First-principles data

Formula & Space group & Case & Method & Theoretical lowest direct bandgap [eV] & measured \\
\hline
RhBiS & P2$_1$3 & under 3 GPa & DFT-HSE06 & 1.306 & - \\
Mg2AlSbN4 & Pmn21 & - & PBEsol+D3 & 1.802 & - \\
K$_2$Li$_2$HfTe$_4$ & C2/m & - & MGGAC & 0.994 & - \\
KAgC2 & P42/mmc & - & DFT-PBEsol & 2.432 & - \\
Bi$_2$Se$_3$ & P31c & - & HSEsol & 1.226 & Bi2Se3 (trigonal layered, R-3m): band gap 0.2 eV (optical measurement) \\
Y4CaSrO8 & F-43m & - & SOGGA & 4.054 & - \\
BaSrYVO$_6$ & I$\bar{4}$ & lattice parameters set to BaSrYTaO$_6$ values & DFT-HSE06 & 2.822 & - \\
LiTaS3 & Pnma & +1% biaxial strain in the (010) plane & GW (G0W0@r2SCAN) & 1.601 & - \\
NaGaGeSe4 & I-4 & on the lattice of AgGaGeSe4 & r2SCANh & 3.015 & - \\
Na$_2$ScInCl$_6$ & R3 & +2.25% strain applied along the [1$\bar{1}$00] axis & DFT-HSE06 & 3.693 & - \\
wurtzite BeO & - & -3.6% strain applied along the [1$\bar{1}$00] axis & HSE12s & 10.13 & unstrained BeO (P63mc): band gap 10.4 eV \\
2H-InAgO$_2$ & - & - & DFT-HSE06 & 2.593 & InAgO2 (3-layer polytype, R-3m): smallest direct gap 3.0 eV (powder, diffuse reflectance) \\